DFT results

formula & space group & system & method & theoretical band gap [eV] & observed \\
\hline
SrMnCl4 & P2/m & spins parallel & TM & 2.45 & - \\
CaO$_6$SeSn & P312, trigonal & - & HSE06 & 4.35 & - \\
Fe$_{11}$Ir$_4$Mn & Pm-3m, cubic & -0.8% isotropic strain within the (001) plane & OFR2 & 0.00 & - \\
AsCs$_2$PSr$_2$ & P4mm, tetragonal & -2.25% biaxial strain in (001), no Poisson relaxation & PBE0 & 2.63 & - \\
C$_{10}$H$_{12}$N$_2$O$_8$S$_2$ & P-1, triclinic & +2% biaxial strain in (001), no Poisson relaxation & HSE06+D3 & 5.09 & - \\
MoSe$_3$ & Cmcm, orthorhombic & - & LDA & 0.00 & - \\
W2RuPt & Pmmm & - & PBEsol+DMFT & 0.00 & - \\
O$_2$Pb & I4$_1$/amd, tetragonal & +2% isotropic strain within the (100) plane & optB88-vdW & 0.00 & unstrained O2Pb (β, P42/mnm): optical gap = 1.7 eV \\
Hf$_4$InRu$_5$ & P4/mmm, tetragonal & - & r2SCAN & 0.00 & - \\
Co2Ag3Al3 & P4/mmm & at 7.5 GPa & HSEsol & 0.00 & - \\
β-Lu$_2$O$_7$Si$_2$ & - & at 4.5 gigapascals & r2SCAN & 5.38 & Lu2O7Si2 (C2/m) at ambient pressure: optical gap = 7.15 eV (10 K, exciton peak in synchrotron VUV luminescence excitation) \\
K$_2$O$_6$PoZr & Fm-3m, cubic & - & r2SCAN & 1.01 & - \\